Computed values

Formula & Symmetry & System & Theory & Remark & Result & experimental value \\
\hline
Ga$_3$AlAs$_4$ & P3m1, #156 & - & GFN1-xTB (tight binding) & - & wavenumber of the lowest-lying optical phonon at the Brillouin zone centre (negative if imaginary) 39.40 1/cm & - \\
PtS2 & - & sheet & HSE06@PBE & - & ionization potential 6.95 eV & - \\
MgSiO$_3$ & Cm, #8 & - & SevenNet-l3i5+D3(BJ) (machine-learned potential) & - & mean atomic volume 9.7 Å³/atom & MgSiO3 (Pbca): volume = 10.42 Å³/atom (diffraction) \\
Sc3InN4 & C2/c & - & DFT-PBEsol & doubtful: it includes the strain energy of another functional's geometry & ΔE relative to the Fmmm configuration -8.367 meV atom⁻¹ & - \\
Sn$_3$CSi & R3m, #160 & - & PET-MAD-S 1.6 (machine-learned potential) & - & second-order elastic constant C$_{44}$ 5.42 GPa & - \\
Li$_2$Sr$_6$SbAsO$_{12}$ & R-3, #148 & - & DFT-r2SCAN & - & harmonic mean of the directional hole effective masses 2.133 mₑ & - \\
TaHf3Si3Ge & Pm & - & PET-MAD-S 1.6 (machine-learned potential) & - & shear modulus (VRH average) 85.77 GPa; Hill-averaged Young's modulus 217.0 GPa; isotropic Poisson ratio (VRH) 0.265; polycrystalline longitudinal sound velocity 4.967 km s⁻¹; transverse elastic wave velocity in the polycrystal 2.808 km s⁻¹; θ$_D$ from the mean sound velocity 364.0 K & - \\
CoAl$_3$ & Pm-3m, #221 & - & DFT-PBEsol & - & near-Fermi-level density of states (DOS, window half-width ≈ 0.2 eV) 0.373 states/eV per atom; average Fermi velocity 5.515 10⁵ m/s & - \\
LuTaO$_4$ & Cmmm, #65 & - & SevenNet-0 (machine-learned potential) & without LO-TO splitting & highest phonon wavenumber at q = 0 (without LO–TO splitting) 768 1/cm & - \\
Sn$_4$GeSi$_3$ & R3m, #160 & - & PET-OMat-S (machine-learned potential) & - & bulk modulus B 46 GPa & - \\
CsCl-type FeAl & - & +2% biaxial (110) strain at constant perpendicular cell length & DFT-PBEsol & - & theoretical electronic band gap 0.00 eV & unstrained FeAl (Pm-3m): band gap = 0 eV (metallic, no gap) \\
Ti3TaSi4 & Pmmm & - & r2SCAN+rVV10 & - & mean atomic volume 14.7 Å³/atom & - \\
wurtzite AlAs & - & - & WC & - & theoretical electronic band gap 1.61 eV & AlAs (cubic, F-43m): band gap = 2.16 eV (indirect) \\
BaPbH6 & R-3m & - & WC & doubtful & near-Fermi-level density of states (DOS, window half-width ≈ 0.2 eV) 0.031 states/eV per atom & - \\
SnGeO$_4$ & - & 2D sheet, -1.6% uniaxial strain along the shortest lattice vector & rigid-ion Morse (force field) & without LO-TO splitting & highest phonon wavenumber at q = 0 (without LO–TO splitting) 800 1/cm & - \\
AgCu$_2$Sn & F-43m, #216 & - & DFT-PBE & - & theoretical electronic band gap 0.00 eV & - \\